First-principles data

According to r2SCAN, Al3NPSb (010) [#8] (thickness t = 5.4 Å) has a valence band maximum below the vacuum level of 5.18 eV.

According to HSE06@PBE, a nanosheet of GaLiCl4 [#12] (1-layer slab) has a valence band maximum below the vacuum level of 8.74 eV.

At the PBE level, the (100) surface of SnSi2 [C2/m] (12.3 Å film, hydrogen-capped) shows a valence band maximum below the vacuum level of 4.45 eV.

According to PBEsol, a film with its surfaces parallel to the (010) planes of ZnMgO2 (approximately 11 Å in thickness, {10-10}-oriented in the parent hexagonal frame, cadmium in place of the outermost magnesium) has a valence band maximum below the vacuum level of 5.15 eV.

According to PBE, beta-Si3N4 (0001) (thickness t = 4.4 Å) has a valence band maximum below the vacuum level of 5.94 eV.

According to HSE06@PBE, AgSbSeTe (11-20) [#156] (thickness t = 8.5 Å) has a valence band maximum below the vacuum level of 5.44 eV.

According to rVV10, a (11-20) film of In2PSb (about 9 Å thick ({110} on the underlying cubic axes)) has a valence band maximum below the vacuum level of 4.92 eV.

According to MS2, the (010) surface of Tl3AsSe2S [Cm] (14.4 Å film) has a valence band maximum below the vacuum level of 4.72 eV.

As measured, Sn3N4 (Fd-3m) has an ionisation energy of 5.9 eV (film). According to PBE, beta-Sn3N4 (0001) (thickness t = 8.6 Å) has a valence band maximum below the vacuum level of 5.81 eV.

According to HSE06, a film with its surfaces parallel to the (010) planes of InScYN3 (thickness ≈ 7 Å, indices referred to the ordered cell) has a valence band maximum below the vacuum level of 4.47 eV.

According to HSE06, Sn2SeTe (11-20) [#166] (thickness t = 8.6 Å) has a valence band maximum below the vacuum level of 4.73 eV.

According to PBE, the (11-20) surface of CdHgSSe [R3m] (6.5 Å film) has a valence band maximum below the vacuum level of 5.61 eV.

According to PBE+D3(BJ), a sheet of InGaSe2 [R3m] (3 layers) (remark: doubtful) has a valence band maximum below the vacuum level of 5.65 eV.

According to HSE06@PBE, NaLuSSe (110) [#109] (thickness t = 11.9 Å) has a valence band maximum below the vacuum level of 5.56 eV.

At the HSE06@PBE level, monoclinic Bi2O3 (010) (thickness t = 12.1 Å) shows a valence band maximum below the vacuum level of 5.86 eV.

In the lab, CdF2 (Fm-3m) shows an ionisation energy of 11.7 eV (photoemission threshold, Ar-sputtered and annealed surface, UPS). At the HSE06@PBE level, fluorite CdF2 (111) (thickness t = 9.5 Å) shows a valence band maximum below the vacuum level of 9.99 eV.

According to HSE06@PBE, AlGaN2 (11-20) [#160] (thickness t = 4.7 Å) has a valence band maximum below the vacuum level of 6.24 eV.

At the HSE06 level, CdMgAsCl (11-20) [#156] (thickness t = 4.4 Å) shows a valence band maximum below the vacuum level of 5.85 eV.

At the rev-vdW-DF2 level, a nanosheet of SnGeSe2 [#26] (thickness of 3 layers) (remark: doubtful) shows a valence band maximum below the vacuum level of 4.95 eV.

At the PBEsol+D3(BJ) level, the (100) surface of InGa2Sb3 [I-4m2] (4.4 Å film) shows a valence band maximum below the vacuum level of 4.70 eV.

At the HSE06@PBE level, a nanosheet of AlN shows a valence band maximum below the vacuum level of 6.22 eV.

In the lab, InCuSe2 (I-42d) shows an ionisation energy of 5.65 eV (single crystal, (011) face, photoelectron spectroscopy). According to HSE06+D3(BJ)-ATM, chalcopyrite InCuSe2 (110) (thickness t = 8.3 Å) has a valence band maximum below the vacuum level of 5.67 eV.

Measurements on Sb2Se3 (orthorhombic, Pbnm setting, Pnma) find an ionisation energy of 5.13 eV ((100) face, XPS valence band edge and secondary electron cut-off). According to r²SCAN+rVV10, a sheet of Sb2Se3 [Pnma] (2 layers) has a valence band maximum below the vacuum level of 5.14 eV.

Experiment gives TiO2 (P42/mnm) an ionisation energy of 7.36 eV (single crystal, (001) face, photoelectron spectroscopy). According to PBEsol, the (100) surface of rutile TiO2 [P42/mnm] (9.2 Å film) has a valence band maximum below the vacuum level of 7.70 eV.